We ran r2SCAN meta-GGA on CdZn3GeO6 (R3m) and found that its mean atomic volume is 11.9 Å³/atom.
When HfScIr2 (P42/mmc) is calculated with HSE06 hybrid DFT, the mean atomic volume is 17.1 Å³/atom.
We ran r2SCAN meta-GGA on O$_2$Sc (C2/m, monoclinic) ((001) biaxial strain, ε = -1.2%) and found that its mean atomic volume is 10.4 Å³/atom.
We ran r2SCAN meta-GGA on HfO$_4$Zr (I4$_1$/a, tetragonal) and found that its mean atomic volume is 11.1 Å³/atom.
We ran HSE06 hybrid DFT on α-B$_2$Mo (P6/mmm, hexagonal) ((11$\bar{2}$0) biaxial strain, ε = -1.5%) and found that its mean atomic volume is 8.4 Å³/atom. Experimentally, unstrained B2Mo (P6/mmm) has a volume of 8.36 Å³/atom (diffraction).
We ran r2SCAN+rVV10 on TiMnTe4 (C2/m) (-1.6% biaxial strain in the (100) plane) and found that its mean atomic volume is 27.0 Å³/atom.
We ran r2SCAN meta-GGA on alpha-cristobalite O$_2$Si (P4$_1$2$_1$2, tetragonal) and found that its mean atomic volume is 14.4 Å³/atom. In experiments on O2Si (P41212), the volume is 14.27 Å³/atom (diffraction).
When S$_3$SnSr$_2$ (Immm, orthorhombic) is calculated with DFT (PBEsol), the mean atomic volume is 25.9 Å³/atom.